First-principles data

TlCsF3 in Fm-3m; r2SCAN; lattice constant a 9.568 Å; density 5.980 g/cm³; mean distance to the nearest neighbour 2.462 Å [experiment: a = 9.545 Å (synchrotron powder XRD)]
MgSi3 in P-6m2; PBE; lattice constant a 3.043 Å; lattice constant c 8.256 Å; density 2.723 g/cm³; mean distance to the nearest neighbour 2.650 Å
Al4PtCuCo2 in P1, +0.8% [001] uniaxial strain; r2SCAN; lattice constant a 4.657 Å; lattice constant b 4.670 Å; lattice constant c 4.727 Å; density 7.826 g/cm³; mean distance to the nearest neighbour 2.411 Å; shortest distance from Pt to its first shell of neighbours 2.480 Å
copper(I) gallium oxide in Cmc21; PBEsol; lattice constant a 3.172 Å; lattice constant b 5.839 Å; lattice constant c 9.801 Å; density 6.047 g/cm³; mean distance to the nearest neighbour 1.874 Å; shortest distance from O to its first shell of neighbours 1.829 Å [experiment: CuGaO2 (R-3m): density = 6.034 g/cm³ (X-ray)]